Simulation summary

Formula & Symmetry & System & Functional & Remark & Result & lab value \\
\hline
monoclinic ordered In$_{0.625}$Ga$_{0.375}$Te$_{0.25}$Se$_{0.75}$ & Cm & 2D form, 2 layers & r2SCAN+D3(BJ) & doubtful & EA 4.18 eV & - \\
orthorhombic SiP2 & Pnma & - & r2SCAN+rVV10 & - & calculated widest band gap in the vicinity of the Fermi level 1.484 eV; calculated HOMO-LUMO gap 1.484 eV & optical gap = 2.06 eV (5.5 K, A-exciton photoluminescence) \\